DFT results

Ni4HfSi3 [Cmm2, #35] / DFT-PBEsol / calculated energy gap: 0.0 eV
Fe2Pd3Ni3 [Pmmm, #47], -2% biaxial strain in the (001) plane / DFT (LDA) / N(E) within ~0.2 eV of EF: 0.875 states/eV per atom / near-EF spin polarization: -62.34 % / largest local spin magnetic moment μ_spin: 2.984 μ_B / magnetocrystalline anisotropy energy (positive for an easy axis): 0.047 meV per atom / uniaxial magnetocrystalline anisotropy constant Ku (positive for easy axis): 0.636 MJ/m³ / orbital contribution to the magnetic moment of the most magnetic element: 0.064 μ_B
Ti2NbSiGe5 [C2, #5], at 2 GPa / DFT-r2SCAN / N(E) within ~0.2 eV of EF: 0.309 states/eV per atom
VPt3 [Pm-3m, #221] / vdW-DF-C09 / volume per atom: 15 Å3/atom [observed: volume 14.49 Å³/atom (diffraction)]